First-principles data

[HSE06 hybrid DFT] Mn3Sn in No. 194: density of states within about 0.2 eV of the Fermi level = 0.408 states/eV per atom, spin polarisation near the Fermi level = -29.14 %, largest spin moment on one atom = 3.581 μB [measured: ordered moment 3 μB (for Mn, by neutron diffraction)]
[HSE06 hybrid DFT] Ca5In in C2/m (remark: doubtful): density of states within about 0.2 eV of the Fermi level = 0.617 states/eV per atom
[r2SCAN meta-GGA] Cd3Zn2Se3Te2 in No. 160, 2 GPa: density of states within about 0.2 eV of the Fermi level = 0.212 states/eV per atom
[WC] Zr6FeBi2 in No. 189: density of states within about 0.2 eV of the Fermi level = 1.015 states/eV per atom
[DFT (PBEsol)] Hf5ZrSn2Ge in No. 38, -1.2% strain applied along the [010] axis: density of states within about 0.2 eV of the Fermi level = 0.366 states/eV per atom, energy relative to the unstrained cell = 1.621 meV/atom, uniaxial stress, positive in tension = -2.038 GPa
[DFT-LDA] Hf5MoCo4 in No. 123: density of states within about 0.2 eV of the Fermi level = 1.017 states/eV per atom, spin polarisation near the Fermi level = -1.43 %, largest spin moment on one atom = 0.451 μB
[DFT (PBEsol)] K2ZrTaO6 in No. 225, +2.25% (001) biaxial strain: density of states within about 0.2 eV of the Fermi level = 0.539 states/eV per atom, energy relative to the unstrained cell = 15.62 meV/atom, mean in-plane stress, positive in tension = 8.072 GPa
[r2SCAN meta-GGA] Eu2BiSb2 in No. 71, uniaxially strained by +2% along [010], zero transverse strain: density of states within about 0.2 eV of the Fermi level = 1.448 states/eV per atom, spin polarisation near the Fermi level = 79.80 %, largest spin moment on one atom = 6.466 μB
[DFT (PBEsol)] Mo3W3Si2 in R32: density of states within about 0.2 eV of the Fermi level = 0.452 states/eV per atom
[rSCAN] MoIrCo5Al in No. 38, -1.5% (100) biaxial strain (remark: doubtful: the average over energy may be far from the value at the Fermi level itself, and can even change the other way): density of states within about 0.2 eV of the Fermi level = 1.094 states/eV per atom
[DFT-LDA] Ru3Co2 in No. 139, -1.2% strain applied along the [001] axis: density of states within about 0.2 eV of the Fermi level = 1.284 states/eV per atom, spin polarisation near the Fermi level = -8.95 %, largest spin moment on one atom = 0.988 μB, magnetocrystalline anisotropy (positive for an easy axis) = -0.037 meV/atom, magnetocrystalline anisotropy per volume (positive for an easy axis) = -0.505 MJ/m³, orbital moment of the most magnetic element = 0.041 μB
[PBEsol+SOC] CrNi3S4 in No. 215: density of states within about 0.2 eV of the Fermi level = 1.089 states/eV per atom
[DFT-LDA] Hf5NbC3 in P31m: density of states within about 0.2 eV of the Fermi level = 0.859 states/eV per atom
[MS-PBEl] LaGeBi2 in No. 123 (remark: doubtful): density of states within about 0.2 eV of the Fermi level = 0.632 states/eV per atom, mean Fermi velocity = 6.809 10⁵ m/s
[HSE06 hybrid DFT] MgSnSe2 in P4/mmm: density of states within about 0.2 eV of the Fermi level = 0.038 states/eV per atom
[DFT (PBEsol)] OsRhPtNi in No. 47, +3.6% (010) biaxial strain: density of states within about 0.2 eV of the Fermi level = 1.630 states/eV per atom, mean Fermi velocity = 2.708 10⁵ m/s, energy relative to the unstrained cell = 45.06 meV/atom, mean in-plane stress, positive in tension = 13.84 GPa